Calculated properties

[PW91] zinc-blende GaP: electron band mass = 0.09 mₑ; vs experiment: electron mass = 0.25 m_e (n-type, cyclotron mass, B along [100], pulsed-field cyclotron resonance)
[PBEsol] ZrPtNi2Si4 [Pm]: formation energy per atom = -0.60 eV/atom
[PBEsol] Ga2InAlO6 [P-3m1]: mass density = 5.866 g/cm3, ⟨dNN⟩ = 1.961 angstrom, length of lattice vector a = 3.212 angstrom, c = 11.95 angstrom, mean bond length between the Al site and its 6 nearest neighbours = 2.053 angstrom
[PBE] CoLiF4 [P2_1/c], -1% uniaxial strain along [010]: calculated band gap = 0.37 eV
[SevenNet-l3i5 (machine-learned potential)] PbFI, two-dimensional (2D) nanosheet, -1.5% biaxial strain in its plane (remark: without LO-TO splitting): highest optical phonon frequency at Γ = 258 1/cm
[MACE-MPA-0 (machine-learned potential)] Zr3SrBa2O9 [P4/mmm]: formation energy per atom = -3.37 eV/atom
[rev-vdW-DF2] SnMgF4 [Pmn2_1] (remark: doubtful): mh* (harmonic average over directions) = 2.946 mₑ
[PBE+D3(BJ)] MoW3S4Se4 [Pm] (remark: doubtful): electron band mass = 0.63 mₑ
[PET-MAD-S 1.6 (machine-learned potential)] AlGa4InN6 [P3m1], -2% uniaxial strain along [0001]: E_strain = 4.887 meV/atom, uniaxial normal stress (compression negative) = -6.575 GPa
[LAK] Co8WNb2Ta [R3m], spins ferromagnetic (remark: doubtful: it includes the strain energy of another functional's geometry): formation energy per atom = 0.02 eV/atom
[PBE] SnHfS4, two-dimensional (2D) nanosheet: E_vac − E_CBM = 6.25 eV
[PBE] SnHfGe2 [R3m]: lowest optical-branch frequency at the BZ center (negative for an imaginary mode) = 20.66 1/cm
[PBEsol] NiPdCoFe [Pmmm]: atomic volume = 11.8 A^3/atom
[PBEsol+U] Ti2CaSrO6 [I-42m], +4.5% shear strain between [100] and [001]: calculated Eg^dir = 2.876 eV
[PET-OMat-S (machine-learned potential)] CoLi6As2 [P-62m]: formation energy per atom = -0.25 eV/atom
[LDA] zinc-blende BP [F-43m]: static εr = 9.4; vs experiment: static permittivity = 11 (cubic, 298 K)
[PBE] In4S5Se [C2], +2.4% biaxial strain in the (010) plane: length of lattice vector a = 11.93 angstrom, lattice parameter b = 6.534 angstrom, c = 7.377 angstrom, mass density = 4.839 g/cm3, ⟨dNN⟩ = 2.602 angstrom, shortest bond length from Se to its first coordination sphere = 2.766 angstrom
[HSEsol] ZnSrOTe [Cmcm]: calculated Eg^dir = 1.241 eV
[mBJ] TiZr2SiO8 [Cmm2] (remark: doubtful): electron band mass = 3.42 mₑ
[PBEsol] ZnMg5Se6 [Cmmm]: mh* (harmonic average over directions) = 0.474 mₑ, G_Hill = 44.11 GPa, VRH-averaged elastic modulus E = 108.7 GPa, νH = 0.232, polycrystalline longitudinal elastic wave velocity vl = 5.247 km s⁻¹
[rVV10] Bi8Te9 [R-3m], +1% biaxial strain in the (0001) plane: atomic volume = 36.5 A^3/atom; vs experiment: unstrained Bi8Te9 (R-3m): volume = 34.02 Å³/atom (diffraction)
[rSCAN] AlTlF4 [P4/mmm] (remark: doubtful: it includes the strain energy of another functional's geometry): formation energy per atom = -3.25 eV/atom
[PW91] ZrBaTe3 [P6_3/mmc] (remark: doubtful: it includes the strain energy of another functional's geometry): formation energy per atom = -1.20 eV/atom
[HSE06@PBE] Ge3Si3N8 [Imm2], -4.5% uniaxial strain along [100]: calculated band gap = 3.48 eV